Calculated properties

At the GGA-PBEsol level, ordered GaP0.875As0.125 (R3) (+1% (0001) biaxial strain) shows a lattice parameter a of 9.547 Å, a unit-cell parameter c of 11.50 Å, a crystal density of 4.661 g/cm³, a mean nearest-neighbour (NN) spacing of 2.342 Å, a shortest P–neighbor distance in the first coordination shell of 2.326 Å and a distance from P to its farthest first-shell neighbor of 2.431 Å.
According to r²SCAN, cubic CdKF3 (Pm-3m) has a lattice parameter a of 4.386 Å, a crystal density of 4.104 g/cm³, a mean nearest-neighbour (NN) spacing of 2.374 Å, a shortest K–neighbor distance in the first coordination shell of 3.101 Å and a distance from K to its farthest first-shell neighbor of 3.101 Å.
At the PBE+D3(BJ) level, YTe3 (Cmcm) shows a lattice parameter a of 4.290 Å, a b-axis lattice constant of 25.19 Å, a unit-cell parameter c of 4.261 Å, a crystal density of 6.804 g/cm³, a mean nearest-neighbour (NN) spacing of 3.091 Å and a shortest Te–neighbor distance in the first coordination shell of 3.023 Å.
At the GGA-PBEsol level, CuRu4Ta2Ti3 (P4mm) (+1.6% (001) biaxial strain) shows a lattice parameter a of 3.104 Å, a unit-cell parameter c of 15.38 Å, a crystal density of 10.91 g/cm³, a mean nearest-neighbour (NN) spacing of 2.659 Å, a shortest Ru–neighbor distance in the first coordination shell of 2.635 Å and a distance from Ru to its farthest first-shell neighbor of 3.341 Å.
At the GGA-PBE level, AuCoMoTi (P4mm) shows a lattice parameter a of 3.167 Å, a unit-cell parameter c of 5.989 Å, a crystal density of 11.05 g/cm³, a mean nearest-neighbour (NN) spacing of 2.625 Å, a shortest Au–neighbor distance in the first coordination shell of 2.733 Å and a distance from Au to its farthest first-shell neighbor of 3.182 Å.
According to rVV10, GaB3N2P2 (Pmm2) (P = 8 GPa) has a lattice parameter a of 3.059 Å, a b-axis lattice constant of 5.912 Å, a unit-cell parameter c of 5.322 Å, a crystal density of 3.314 g/cm³, a mean nearest-neighbour (NN) spacing of 1.602 Å and a shortest P–neighbor distance in the first coordination shell of 1.788 Å.
At the GGA-PBEsol level, ordered GaP0.2As0.8 (R3m) (+1.5% (0001) biaxial strain) shows a lattice parameter a of 4.031 Å, a unit-cell parameter c of 48.30 Å, a crystal density of 4.979 g/cm³, a mean nearest-neighbour (NN) spacing of 2.431 Å, a shortest P–neighbor distance in the first coordination shell of 2.360 Å and a distance from P to its farthest first-shell neighbor of 2.434 Å.
Measurements on CoCa2Si2O7 (P-421m) find a = 7.844, c = 5.027 Å (297 K, diffraction). According to GGA-PBE, melilite-type CoCa2Si2O7 (nonmagnetic calculation) has a lattice parameter a of 7.963 Å, a unit-cell parameter c of 4.981 Å, a crystal density of 3.231 g/cm³ and a mean nearest-neighbour (NN) spacing of 1.788 Å.
At the GGA-PBE level, Al3NiPt (P3m1) shows a lattice parameter a of 4.151 Å, a unit-cell parameter c of 5.075 Å, a crystal density of 7.340 g/cm³, a mean nearest-neighbour (NN) spacing of 2.486 Å, a shortest Pt–neighbor distance in the first coordination shell of 2.513 Å and a distance from Pt to its farthest first-shell neighbor of 2.866 Å.
When unstrained Al8Mo3 (monoclinic, C2/m) is measured, the density is 5.049 g/cm³ (phase stable above 1403 K, X-ray). According to r²SCAN, Al8Mo3 (C2/m) (uniaxially strained by -3% along [010]) has a lattice parameter a of 9.240 Å, a b-axis lattice constant of 3.522 Å, a unit-cell parameter c of 10.14 Å, a crystal density of 5.164 g/cm³, a mean nearest-neighbour (NN) spacing of 2.601 Å and a shortest Mo–neighbor distance in the first coordination shell of 2.523 Å.
According to PBE+D3(BJ), MoSTe (R3m) (+3% biaxial strain in the (0001) plane) has a lattice parameter a of 3.422 Å, a unit-cell parameter c of 18.72 Å, a crystal density of 6.708 g/cm³, a mean nearest-neighbour (NN) spacing of 2.536 Å, a shortest Mo–neighbor distance in the first coordination shell of 2.444 Å and a distance from Mo to its farthest first-shell neighbor of 2.721 Å.
According to r²SCAN, HfZrMo2Si2 (Pmc21) has a lattice parameter a of 3.505 Å, a b-axis lattice constant of 8.196 Å, a unit-cell parameter c of 6.954 Å, a crystal density of 8.607 g/cm³, a mean nearest-neighbour (NN) spacing of 2.588 Å and a shortest Mo–neighbor distance in the first coordination shell of 2.512 Å.